Computed values

| Compound | Space group | Case | Functional | Remark | Volume [Å³/atom] | experimental value |
|---|---|---|---|---|---|---|
| PbSnSSe | No. 160 | - | PET-OMat-S (machine-learned potential) | - | 27.5 | - |
| lithium chloride | No. 194 | - | HSE06 hybrid DFT | - | 19.7 | LiCl (Fm-3m): volume = 17.00 Å³/atom (diffraction) |
| B2 rhodium aluminide | No. 221 | (111) biaxial strain, ε = -1% | r2SCAN meta-GGA | - | 13.0 | - |
| ordered Sr₀.₅Ca₀.₅Sb₂ | No. 2 | (001) biaxial strain, ε = +1% | optB88-vdW | - | 31.7 | - |
| V₂MoO₈ | No. 35 | uniaxially strained by +1% along [001] | HSE06 hybrid DFT | doubtful: it relaxed to a cell whose proportions differ from the given one's by over 8% | 14.3 | unstrained V2MoO8 (Cmm2): volume = 13.18 Å³/atom (diffraction) |
| WZrMo₂S₈ | No. 187 | - | GFN1-xTB (tight binding) | doubtful: it relaxed to a cell whose proportions differ from the given one's by over 8% | 18.4 | - |
| K2Na2Cu4Te3Se | Cm | - | DFT (PBEsol) | - | 24.6 | - |
| YSc3O6 | R-3 | - | DFT (PBEsol) | - | 13.0 | - |
| ordered TiRh₂Si₀.₅Ge₀.₅ | No. 65 | (001) biaxial strain, ε = -0.75% | OFR2 | - | 13.6 | - |
| BaZrS3 | Pm-3m | - | WC | - | 24.6 | - |
| ordered PbS₀.₇₅Te₀.₂₅ | No. 65 | - | revM06 | - | 29.2 | - |
| β-gallium(III) oxide | No. 12 | (010) biaxial strain, ε = +1.5% | DFT (PBEsol) | - | 10.8 | unstrained Ga2O3 (C2/m): volume = 10.44 Å³/atom (273 K, diffraction) |
| Ag₂SnSeTe₂ | No. 36 | - | HISS | - | 31.5 | - |
| CuGaGe | No. 216 | - | DFT (PBEsol) | - | 16.2 | - |
| ordered Ge₀.₄Sn₀.₆ | No. 160 | (0001) biaxial strain, ε = +4.5% | SG4 | - | 31.6 | - |
| Nb₆IrPd | No. 139 | - | PET-OMat-S (machine-learned potential) | - | 17.5 | - |
| Hf6NiGe2 | P-62m | -0.5% uniaxial strain along [0001] | DFT (PBEsol) | - | 18.5 | - |
| ordered CsNa₀.₅Li₀.₅Se | No. 115 | - | PET-OMAD-S+D3(BJ) (machine-learned potential) | - | 28.5 | - |
| TaPtGa | P63/mmc | - | PET-OMat-S (machine-learned potential) | - | 16.0 | - |
| ordered AlP₀.₂Sb₀.₈ | No. 160 | - | HSE06 hybrid DFT | - | 27.5 | - |
| Ba₂ScO₃ | No. 71 | - | rev-vdW-DF2 | - | 18.9 | - |
| Nb8Ir | I4/mmm | - | SevenNet-l3i5 (machine-learned potential) | - | 18.0 | - |
| ordered In₀.₂₅Ga₀.₇₅Te₀.₇₅S₀.₂₅ | No. 156 | (0001) biaxial strain, ε = -1% | HSE06+D3 | - | 29.5 | - |
| zinc zirconate | No. 148 | - | r2SCAN meta-GGA | - | 11.7 | - |
| Cd₃Zn₃SeTe₅ | No. 156 | at 1.5 GPa | HSE06 hybrid DFT | - | 30.1 | - |
| Ce2O2Se | P-3m1 | - | r2SCAN meta-GGA | - | 19.7 | - |
| Rb₂SrCd₂O₄ | No. 12 | - | DFT-LDA | - | 18.8 | - |
| Nb8Cu | I4/mmm | - | HSE06 hybrid DFT | - | 17.3 | - |
| c-boron nitride | - | (111) biaxial strain, ε = +1% | PET-OMAD-S (machine-learned potential) | - | 6.0 | unstrained BN (F-43m): volume = 5.91 Å³/atom (diffraction) |
| Hf₂MoC₃ | No. 164 | - | DFT (PBEsol) | - | 11.4 | - |
| LaH₂Br | No. 166 | at 6 GPa | rVV10 | - | 16.8 | - |
| SrPbSe₂ | No. 123 | - | rSCAN | - | 30.2 | - |